crystal; symmetry; case; functional; remark; result; measured
Al5P2As2Sb; Imm2; -; DFT-PBEsol; without LO-TO splitting; highest Γ-point phonon frequency 424 cm^-1; -
CoAsO4; C2/m; -2.4% biaxial strain in the (100) plane; r²SCAN+D3(BJ); -; minimum optical phonon frequency ω_min at the Γ point (imaginary modes negative) 244.6 cm^-1; -
Cd₃Sc₃Sb₃SeS₂; Cm; -; BEEF-vdW; doubtful; direction-averaged hole mass mh (harmonic mean) 1.368 m_e; -
VMnIn; I4mm; -; DFT-r2SCAN; -; atomic volume 15 Å^3/atom; -
Ba₂Sn₃O₈; C2/m; under biaxial strain of -1.5% in the (001) plane; rigid-ion Morse (force field); -; "energy relative to the unstrained structure 3.203 meV/atom; avg. in-plane stress (+ = tension) -2.130 GPa"; -
YRhTe; F4̄3m; under biaxial strain of -1.6% in the (111) plane; mBJ; -; calculated minimum vertical band gap 0.746 eV; -
HfZrSe2Te2; P-3m1; +1% biaxial strain in the (0001) plane, other dimensions held; r²SCAN+D3(BJ); -; minimum optical phonon frequency ω_min at the Γ point (imaginary modes negative) 20.50 cm^-1; -
Cd₃Zn₂Te₅; Imm2; -; DFT-HSE06; -; "calculated minimum vertical band gap 1.685 eV; direction-averaged hole mass mh (harmonic mean) 0.276 m_e"; Zn0.40Cd0.60Te (alloy, F-43m): band gap = 1.84 eV (film, 4.5 K, exciton photoluminescence plus binding energy)